Computed values

At the r²SCAN level, hafnium zirconium indium nitride (HfZrInN) (P2/m) (superlattice with 1/1 periodicity) shows a density of states within about 0.4 eV of the Fermi level of 0.381 states/eV per atom. Experimentally, BiSeI (Pnma) has a density of 7.16 g/cm³ (298 K, X-ray). According to r²SCAN+D3(BJ), BiSeI (bismuth selenoiodide) (P6_3mc) has a lattice constant a of 4.215 Å, a lattice constant c of 13.58 Å, a density of 6.593 g/cm³, a mean distance to the nearest neighbour of 2.985 Å and a mean distance from I to its 3 nearest neighbours of 3.243 Å. According to HSE06, Zn2Sn2TeSSe2 (P3m1) (superlattice with 1/1 periodicity) has a calculated band gap of 0.4 eV. At the r²SCAN level, Zr2Co2Pd intermetallic (Immm) shows an energy of formation of -0.3 eV per atom. Measurements on PdSi (Pnma) find a formation enthalpy of -54 kJ/mol. At the HSE06 level, orthorhombic palladium monosilicide shows an energy of formation of -0.6 eV per atom. According to WC, Ti2Ni (I4/mmm) has a density of states within about 0.4 eV of the Fermi level of 0.897 states/eV per atom. As measured, Ni2B (I4/mcm) has a formation enthalpy of -63.8 kJ/mol (tetragonal, 298 K). At the r²SCAN+rVV10 level, Ni2B (dinickel boride) (I4/mcm) shows an energy of formation of -0.3 eV per atom. At the PBEsol level, ZrSn intermetallic (Cmcm) shows a density of states within about 0.4 eV of the Fermi level of 0.490 states/eV per atom. According to TM, magnesium aluminum gallium selenide (MgAlGaSe4) (P222) (superlattice with 1/1 periodicity) (remark: doubtful: it includes the strain energy of another functional's geometry) has an energy of formation of -0.9 eV per atom. At the TPSS level, RhCaGeN (P4/nmm) shows a density of states within about 0.4 eV of the Fermi level of 0.237 states/eV per atom. According to r²SCAN, HfTiZnN (P2/c) (2 + 2 superlattice) has a mean distance from Ti to its 3 nearest neighbours of 2.110 Å and a mean distance from Hf to its 3 nearest neighbours of 2.207 Å. According to r²SCAN, Ni2GaSnAl (P2/m) (1 + 1 superlattice) has a mean distance from Ga to its 11 nearest neighbours of 2.724 Å and a mean distance from Sn to its 11 nearest neighbours of 2.773 Å. At the HSE06 level, Ga3AgAs2Se2 (P-4m2) shows a calculated band gap of 1.0 eV. According to MEAM (force field), Fe4Co2MnNi intermetallic (Pmmm) (superlattice with 1/1 periodicity) has a volume of 12 Å³ per atom. According to r²SCAN, Bi2CuFe3Sb2Te4 (P1) (superlattice with 2/2 periodicity) (remark: not the ground state) has a density of states within about 0.4 eV of the Fermi level of 0.440 states/eV per atom, a spin polarisation near the Fermi level of -69.40 % and a largest spin moment on one atom of 2.958 μB. At the r²SCAN level, SnZn2GeAs4 (I-4) (superlattice with 1/1 periodicity) (remark: doubtful: a label or description may not fit the structure that was computed) shows a hole mass (harmonic mean over directions) of 0.079 m_e. At the LAK level, RuPtCuAl3 intermetallic (Cmmm) (superlattice with 1/1 periodicity) shows a density of states within about 0.4 eV of the Fermi level of 0.341 states/eV per atom. According to r²SCAN, lutetium nickel antimonide (LuNi2Sb) (P6_3/mmc) has a volume of 17 Å³ per atom. At the r²SCAN+D3(BJ) level, Nb3TaTiMo2 intermetallic (R3m) (superlattice with 1/1 periodicity) shows a calculated band gap of 0.0 eV. At the PBEsol level, AlZnAuCuSc4 (R-3m) (superlattice with 2/2 periodicity) shows a volume of 18 Å³ per atom. Experimentally, LaI3 (Cmcm) has a band gap of 3.3 eV. According to v2-sregTM, LaI3 (lanthanum iodide) (P6_3/m) has a calculated band gap of 2.5 eV. At the r²SCAN level, hafnium titanium nitride (Hf2TiN) (Cmmm) shows an energy of formation of -0.9 eV per atom. According to r²SCAN, RbAlAsH (R3m) has an energy of formation of -0.6 eV per atom. According to PET-OMat-S (machine-learned potential), In2Al2PNSb2 (Pmm2) (1 + 1 superlattice) has an elastic Debye temperature of 243.9 K.